First-principles data

| Formula | Symmetry | Theory | Remark | Result | experiment |
|---|---|---|---|---|---|
| cubic Ba2SnTcO6 | Fm-3m | r2SCAN | - | largest atom-resolved magnetic moment 1.70 μ_B; magnetisation μ_0M 0.00 T; ferromagnetic stabilization energy relative to the lowest competing magnetic order -22 meV per magnetic atom | - |
| CrAsS | Pca21 | r2SCAN | - | largest atom-resolved magnetic moment 2.85 μ_B; magnetisation μ_0M 0.66 T; ferromagnetic stabilization energy relative to the lowest competing magnetic order 38 meV per magnetic atom | - |
| α-ferric oxide | R-3c | PBE | - | largest atom-resolved magnetic moment 3.32 μ_B; magnetisation μ_0M 0.00 T; ferromagnetic stabilization energy relative to the lowest competing magnetic order -222 meV per magnetic atom | ordered moment 4.9 μB (α, for Fe), saturation magnetisation 0.00264 T (hematite, 273 K, weak moment of canted antiferromagnet) |
| orthorhombic Sc4CoC2O | Pmma | r2SCAN | - | largest atom-resolved magnetic moment 1.70 μ_B; unsigned degree of spin polarisation at E_F 28 % | - |
| tetragonal NH4FeF3 | P-4m2 | r2SCAN+rVV10 | - | largest atom-resolved magnetic moment 3.36 μ_B; magnetisation μ_0M 0.00 T; ferromagnetic stabilization energy relative to the lowest competing magnetic order -73 meV per magnetic atom | - |
| tetragonal CaMoF6 | P4/mnc | r2SCAN+U | the magnetic order is undecided | largest atom-resolved magnetic moment 1.10 μ_B; magnetisation μ_0M 0.16 T; ferromagnetic stabilization energy relative to the lowest competing magnetic order 0.0 meV per magnetic atom | - |
| triclinic CuZnGa4S8 | P1 | r2SCAN | the magnetic order is undecided | largest atom-resolved magnetic moment 0.36 μ_B; magnetisation μ_0M 0.00 T; ferromagnetic stabilization energy relative to the lowest competing magnetic order -1.1 meV per magnetic atom | - |
| Cs2CrO2 | Cmcm | r2SCAN | - | largest atom-resolved magnetic moment 2.77 μ_B; magnetisation μ_0M 0.00 T; ferromagnetic stabilization energy relative to the lowest competing magnetic order -14 meV per magnetic atom | - |
| orthorhombic chromium(II,III) fluoride (Cr2F5) | Imma | r2SCAN+U | the magnetic order is undecided | largest atom-resolved magnetic moment 3.02 μ_B; magnetisation μ_0M 0.00 T; ferromagnetic stabilization energy relative to the lowest competing magnetic order -1.4 meV per magnetic atom | Cr2F5 (C2/c): ordered moment 3.59 μB (for Cr, 2 K, neutron powder diffraction) |
| rhombohedral ThCo3 | R-3m | r2SCAN | the magnetic order is undecided | largest atom-resolved magnetic moment 1.50 μ_B; magnetisation μ_0M 0.63 T; unsigned degree of spin polarisation at E_F 44 %; ferromagnetic stabilization energy relative to the lowest competing magnetic order 0.0 meV per magnetic atom | - |
| tetragonal Ir2CoGe | I4/mmm | r2SCAN | - | largest atom-resolved magnetic moment 1.88 μ_B; magnetisation μ_0M 0.48 T; unsigned degree of spin polarisation at E_F 7 %; ferromagnetic stabilization energy relative to the lowest competing magnetic order 48 meV per magnetic atom | - |
| hexagonal TiFe6Al6 | P6/mmm | r2SCAN | - | largest atom-resolved magnetic moment 2.19 μ_B; magnetisation μ_0M 0.78 T; unsigned degree of spin polarisation at E_F 16 %; ferromagnetic stabilization energy relative to the lowest competing magnetic order 14 meV per magnetic atom | - |
| rhombohedral NiICl | R3m | r2SCAN+rVV10 | - | largest atom-resolved magnetic moment 1.48 μ_B; magnetisation μ_0M 0.00 T; ferromagnetic stabilization energy relative to the lowest competing magnetic order -4.7 meV per magnetic atom | - |
| tetragonal MnThV2O8 | I-4m2 | r2SCAN+U | - | largest atom-resolved magnetic moment 4.41 μ_B; magnetisation μ_0M 0.00 T; ferromagnetic stabilization energy relative to the lowest competing magnetic order -1 meV per magnetic atom | - |
| K2CrCl4 | P21/c | r2SCAN | - | largest atom-resolved magnetic moment 3.42 μ_B; magnetisation μ_0M 0.00 T; ferromagnetic stabilization energy relative to the lowest competing magnetic order -2 meV per magnetic atom | - |
| monoclinic LiTiVO4 | C2/m | r2SCAN+U | - | largest atom-resolved magnetic moment 1.46 μ_B; magnetisation μ_0M 0.00 T; ferromagnetic stabilization energy relative to the lowest competing magnetic order -21 meV per magnetic atom | - |
| MnV2O6 | P42/mnm | r2SCAN+U | - | largest atom-resolved magnetic moment 2.77 μ_B; magnetisation μ_0M 0.67 T; ferromagnetic stabilization energy relative to the lowest competing magnetic order 16 meV per magnetic atom | - |
| hexagonal Sc3Ru2Si3 | P63/mcm | r2SCAN | the magnetic order is undecided | largest atom-resolved magnetic moment 0.68 μ_B; magnetisation μ_0M 0.00 T; unsigned degree of spin polarisation at E_F 0.0 %; ferromagnetic stabilization energy relative to the lowest competing magnetic order -2 meV per magnetic atom | - |
| monoclinic manganese chromate (MnCrO4) | P21/c | r2SCAN | the magnetic order is undecided | largest atom-resolved magnetic moment 2.43 μ_B; magnetisation μ_0M 0.00 T; ferromagnetic stabilization energy relative to the lowest competing magnetic order -1 meV per magnetic atom | Mn0.5Cr0.5O2 (alloy, orthorhombically distorted rutile, CaCl2 type, Pnnm): saturation moment per atom 0.107 μB |
| monoclinic CoThI4Br2 | C2/m | r2SCAN+U | - | largest atom-resolved magnetic moment 2.60 μ_B; magnetisation μ_0M 0.00 T; ferromagnetic stabilization energy relative to the lowest competing magnetic order -2 meV per magnetic atom | - |
| K2Fe4O7 | P-31m | PBE | - | largest atom-resolved magnetic moment 3.60 μ_B; magnetisation μ_0M 0.00 T; ferromagnetic stabilization energy relative to the lowest competing magnetic order -322 meV per magnetic atom | - |
| AgFeCl6 | P-1 | r2SCAN+rVV10 | - | largest atom-resolved magnetic moment 3.96 μ_B; magnetisation μ_0M 0.00 T; ferromagnetic stabilization energy relative to the lowest competing magnetic order -14 meV per magnetic atom | - |
| MnTiO2F4 | P1 | r2SCAN+U | - | largest atom-resolved magnetic moment 2.39 μ_B; magnetisation μ_0M 0.00 T; ferromagnetic stabilization energy relative to the lowest competing magnetic order -4 meV per magnetic atom | - |
| hexagonal Fe3GaSe6 | P63 | r2SCAN | - | largest atom-resolved magnetic moment 3.49 μ_B; magnetisation μ_0M 0.00 T; ferromagnetic stabilization energy relative to the lowest competing magnetic order -301 meV per magnetic atom | - |
| tetragonal Li5Sr2Ni2N4 | I4/mmm | PBE | - | largest atom-resolved magnetic moment 0.79 μ_B; magnetisation μ_0M 0.00 T; unsigned degree of spin polarisation at E_F 0.0 %; ferromagnetic stabilization energy relative to the lowest competing magnetic order -8 meV per magnetic atom | - |
| Cs4NiO2Br3 | P-1 | r2SCAN+U | the magnetic order is undecided | largest atom-resolved magnetic moment 0.82 μ_B; magnetisation μ_0M 0.03 T; ferromagnetic stabilization energy relative to the lowest competing magnetic order 0.0 meV per magnetic atom | - |
| orthorhombic NaMn2ScO4 | Cmmm | r2SCAN+U | - | largest atom-resolved magnetic moment 4.27 μ_B; magnetisation μ_0M 0.00 T; ferromagnetic stabilization energy relative to the lowest competing magnetic order -49.4 meV per magnetic atom | - |
| tetragonal Cs2SbBr2Cl4 | P4/mmm | r2SCAN+rVV10 | the magnetic order is undecided | largest atom-resolved magnetic moment 0.15 μ_B; magnetisation μ_0M 0.01 T; unsigned degree of spin polarisation at E_F 13 %; ferromagnetic stabilization energy relative to the lowest competing magnetic order 2 meV per magnetic atom | - |
| rhombohedral MgMnO3 | R-3 | r2SCAN+rVV10 | - | largest atom-resolved magnetic moment 2.49 μ_B; magnetisation μ_0M 0.00 T; ferromagnetic stabilization energy relative to the lowest competing magnetic order -2 meV per magnetic atom | ordered moment 2.527 μB (for Mn, 3 K, powder neutron diffraction) |
| CaCoC | P42/mmc | r2SCAN | - | largest atom-resolved magnetic moment 1.66 μ_B; magnetisation μ_0M 0.00 T; unsigned degree of spin polarisation at E_F 0.0 %; ferromagnetic stabilization energy relative to the lowest competing magnetic order -131.3 meV per magnetic atom | - |
| orthorhombic KBa2GdTe4 | Fmm2 | r2SCAN+rVV10 | - | largest atom-resolved magnetic moment 7.04 μ_B; magnetisation μ_0M 0.00 T; ferromagnetic stabilization energy relative to the lowest competing magnetic order -3.7 meV per magnetic atom | - |
| tetragonal MgMn2Co | P4/mmm | PBE | - | largest atom-resolved magnetic moment 3.03 μ_B; magnetisation μ_0M 1.58 T; unsigned degree of spin polarisation at E_F 17 %; ferromagnetic stabilization energy relative to the lowest competing magnetic order 58 meV per magnetic atom | - |